Task: estimate the r2SCAN meta-GGA result for Ga₃Al₃Ni₄Mo₂ (space group I4/mmm).
Answer: density of states N(E) averaged over approximately E_F ± 0.4 eV 0.460 states/eV per atom

Task: estimate the DFT (PBEsol) result for chalcopyrite CuInSe2 (space group I-42d) (-0.8% uniaxial strain along [110]).
Answer: cell volume per atom 24.0 Å3/atom
Experiment gives unstrained CuInSe2 (I-42d) a volume of 24.30 Å³/atom (293 K, diffraction).

Q: What does rVV10 give for Sb₃GaSe₂S₂Te₂ (space group Cm)?
A: The maximum zone-centre vibrational frequency of the computational cell is 249.7 cm^-1 and the mixing energy relative to Sb₃GaSe₄Te₂ and Sb₃GaS₄Te₂ in the Cm structure is -4.634 meV/atom.

Task: estimate the DFT (PBEsol) result for SnTi₂Sr₃O₉ (space group P3̄m1) ([112̄0] axis strained by -3.6%, remaining dimensions unchanged).
Answer: lowest zone-center optical phonon frequency (negative if imaginary) -71.60 cm^-1, direction-averaged optical dielectric constant 5.285 and isotropically averaged refractive index n(λ → ∞) 2.299

Q: What does HSE06 hybrid DFT give for Li2GeO3 (space group Cmc21)?
A: The computed lowest direct band-gap energy E_dir is 5.699 eV.
Measurements on it find an optical gap of 6.0 eV.

Task: estimate the r2SCAN meta-GGA result for Cu₂Ta (space group Fmmm).
Answer: crystallographic density D_x 12.46 g cm⁻³, mean distance to the closest neighbouring atom 2.565 Å, cell length a 3.928 Å, b 3.936 Å, unit-cell parameter c 10.62 Å and average of the 12 shortest interatomic distances from the Ta site 2.748 Å

Task: estimate the r2SCAN meta-GGA result for B2 AlIr (under biaxial strain of +0.75% in the (110) plane).
Answer: density of states N(E) averaged over approximately E_F ± 0.2 eV 0.242 states/eV per atom, mean Fermi speed 3.852 10⁵ m/s, ΔE vs. the undeformed cell 2.048 meV/atom and mean in-plane stress σ_∥ (positive = tensile) 3.264 GPa

Q: What does PET-MAD-S 1.6 (machine-learned potential) give for Al₅Ga₃Sr₂ (space group P4̄m2)?
A: The G_Hill is 30.99 GPa, the Young's modulus (Voigt–Reuss–Hill average) is 78.05 GPa, the elastic stiffness coefficient c11 is 82.64 GPa, the elastic stiffness coefficient c12 is 36.13 GPa, the elastic stiffness coefficient c13 is 35.98 GPa and the elastic stiffness coefficient c33 is 108.9 GPa.

Q: What does DD-r2SCANH give for CaHOF (space group R3m) (under biaxial strain of +0.8% in the (0001) plane)?
A: The computed VBM–CBM gap is 9.54 eV.

Task: estimate the DFT (PBEsol) result for SnCaP₂O₈ (space group C2/m) (remark: doubtful).
Answer: directionally averaged hole effective mass (harmonic mean) 1.886 m0

Q: What does HSE06 hybrid DFT give for 2H-VTe₂ (space group P6₃/mmc)?
A: The computed VBM–CBM gap is 0.36 eV.

Q: What does DFT (PBEsol) give for Ga₂Ag₄ZrSc (space group P6̄m2)?
A: The density of states N(E) averaged over approximately E_F ± 0.2 eV is 0.332 states/eV per atom, the G_Hill is 42.00 GPa, the Young's modulus (Voigt–Reuss–Hill average) is 111.2 GPa, the elastic stiffness coefficient c11 is 171.0 GPa, the elastic stiffness coefficient c12 is 92.60 GPa and the elastic stiffness coefficient c13 is 53.94 GPa.

Q: What does WC give for Ca₂TeO (space group P4/mmm) (remark: doubtful: it includes the strain energy of another functional's geometry)?
A: The mixing energy relative to CaO and CaTe in the Fm3̄m structure is 709.6 meV/atom.

Q: What does DFT (PBEsol) give for In₃Ca (space group Pm3̄m)?
A: The lowest zone-center optical phonon frequency (negative if imaginary) is 77.06 cm^-1, the λ_ep is 0.478 and the electronic MFP λ_e (T = 300 K) is 9.865 nm.

Task: estimate the MACE-MPA-0 (machine-learned potential) result for Cu₂AgAsO₄ (space group Pmn2₁) (remark: without LO-TO splitting).
Answer: ω_max(Γ) 717 cm^-1

Task: estimate the r2SCAN+SOC result for Hf₄N₃O (space group Cmmm).
Answer: density of states N(E) averaged over approximately E_F ± 0.2 eV 0.325 states/eV per atom